[GGA-PBE] hexagonal ThRh₂ [#194]: volume = 19.2 Å³ per atom [experiment: volume 18.09 Å³/atom (diffraction)]